Simulation summary

Ba₈Au₉Bi₉ (P6₃mc), (20-21) surface by DFT-r2SCAN -> surface energy 0.5 J/m2
PbMnTeO₆ (P312) by r²SCAN+U -> energy of formation -1.5 eV/atom
WRe₄C₃ (P6₃/mmc) by DFT-r2SCAN -> theoretical band gap 0.0 eV
Ba₂CdO₃ (Pnma) by DFT-HSE06 -> theoretical least direct gap 2.27 eV, theoretical band gap with spin-orbit coupling 2.27 eV
magnesium metaniobate (P-31m) by DFT-HSE06 -> theoretical band gap 4.6 eV; vs experiment: MgNb2O6 (Pbcn): optical gap 4.2 eV (single crystal, 15 K, optical absorption edge)
Re2Al2GeSi (P4mm) by DFT-r2SCAN -> volume 14 Å³/atom
K2HgO2 (I4/mmm) by the study of doping limits (r²SCAN, against HSE06's band edges) -> p-type doping limit above the valence-band top -0.18 eV, n-type doping limit below the conduction-band bottom -0.57 eV
InGa₂Te₃ (C2/m) by DFT-HSE06 -> theoretical band gap 1.5 eV
Cs₅LaBi₄Te₁₀ (Cmcm) by r²SCAN+rVV10 -> net moment 0.0 μB/atom
Cu3WAsSe3 (R3m) by DFT-HSE06 -> theoretical band gap 1.5 eV
Ba₂Nb₂O₅N (Pmma) by DFT-r2SCAN -> density 6.65 g/cm³, energy above competing phases 5 meV/atom, cohesive energy 6.43 eV/atom, states at Fermi level 0.19 per eV per atom
BiPdTe (P213), (210) surface by DFT-r2SCAN -> work function 4.6 eV